Compound	Space group	Case	Theory	Remark	Work function Φ [eV]	observed
MoPt₂(0 0 1) surface	Immm	d_slab = 12.4 Å	r²SCAN+rVV10	-	5.63	-
NbMn	-	(010) surface slab, approx. thickness: 11 Å, orientation: {110} (parent cubic basis), substitution: Cr for outermost Mn	vdW-DF-cx	-	4.33	-
MoReS₄	Pm	nanosheet, 2 layers thick	LDA	-	4.69	-
BaZrFe₄P₄(0 1 0) surface	C2/m	d_slab = 3.8 Å	PBE	doubtful	3.74	-
CuSnO2	P4mm	sheet, 2 layers	PBE+D3	doubtful: the k-mesh, or the interpolation on it, may be too coarse	5.07	-
FeAl(1 1 0) surface	Pm-3m	d_slab = 6.1 Å	optB86b-vdW	-	4.87	-
Li₇Sn₂(1 1 0) surface	Cmmm	d_slab = 11.9 Å	PBEsol	-	3.77	-
ordered W₀.₆Mo₀.₄	-	(100) surface slab, ~13 Å thick ({211} of the parent cubic lattice)	PBE+SOC	-	4.34	-
YAl₂N₃(10-10) surface	P-3m1	d_slab = 5.4 Å	PBEsol	-	4.68	-
In2AlP2Sb	I4mm	(100) surface, 3.7 Å film	r2SCAN	-	3.54	-
MnP-type IrSi	Pnma	(001) surface, 9.4 Å film	PBE	-	4.67	IrSi (Pnma): work function 5.08 eV (photoemission in UHV)
MgHg2	-	(001) film, about 14 Å thick (on the ordered crystal's own axes)	revPBE	-	3.90	-
C40 VSi₂(0001) surface	-	d_slab = 8.5 Å	r2SCAN	-	4.09	VSi2 (P6422): work function 4.63 eV (photoemission in ultrahigh vacuum)
TaCu(11-20) surface	R-3m	d_slab = 8.3 Å	PBEsol	-	3.81	-
K₂Au₃	-	(100) surface slab, with a thickness of about 7 Å	r²SCAN+D4	-	3.17	-
Hg	-	(001) film, about 8 Å thick, with Li for the outermost Hg	WC	-	3.09	-
dhcp Al(0001) surface	-	d_slab = 4.7 Å	PBEsol+D3(BJ)	-	4.17	Al (Fm-3m): work function 4.08 eV (approximate, electrode metal)
L10 PdPt(1 1 0) surface	P4/mmm	d_slab = 13.6 Å	r2SCAN	-	5.42	-
Pt3Cu	Pmmm	(110) surface, 4.5 Å film	WC	-	5.73	-
TiPtGe2	Pmn21	(100) surface, 7.4 Å film	PBE	-	4.38	-
AlCu(11-20) surface	R-3m	d_slab = 7.0 Å	vdW-DF	-	4.25	-
TaIrSi₂(1 0 0) surface	Pmn2₁	d_slab = 6.2 Å	PBEsol	-	4.69	-
ZnSb₂(0 0 1) surface	Pa-3	d_slab = 13.1 Å	r²SCAN+D4	-	4.76	-
PdNiGe₂(1 0 0) surface	Pmn2₁	d_slab = 3.6 Å	PBE	-	4.82	-
SrCu4As2	R-3m	(10-10) surface, 6.1 Å film	PBE	-	3.74	-
MoPBr	P63mc	sheet, 3 layers	r²SCAN+D3(BJ)-ATM	doubtful	5.86	-
NbRu₂Ti(1 1 0) surface	Fm-3m	d_slab = 6.6 Å	r2SCAN	-	4.59	-
CuGaOS(11-20) surface	P3m1	d_slab = 5.2 Å	PBEsol	doubtful	5.02	-
ZrTiN2	P4/mmm	(110) surface, 6.7 Å film	PBE	-	2.48	-
WC-type MoC(11-20) surface	-	d_slab = 5.8 Å	PBEsol	-	4.32	MoC (phase not stated): work function 3.8 eV
NiSi	-	(001) film, about 11 Å thick, with Ge for the outermost Si	PBEsol	-	4.56	-
full-Heusler Co₂FeAl(1 1 0) surface	-	d_slab = 8.0 Å	WC	-	4.65	-